Computed values

| Compound | Symmetry | Case | Method | Remark | Result | expt. |
|---|---|---|---|---|---|---|
| SiP | R-3m | - | LDA | - | atomic volume 19.5 Å³ per atom | SiP (Cmc21): volume 20.64 Å³/atom (293 K, diffraction) |
| MgTiF6 | R-3 | Bi substituting for Mg, 1 in 4 | r2SCAN | doubtful: the cell may not be fully relaxed | change in cell volume per atom -3.981 % | - |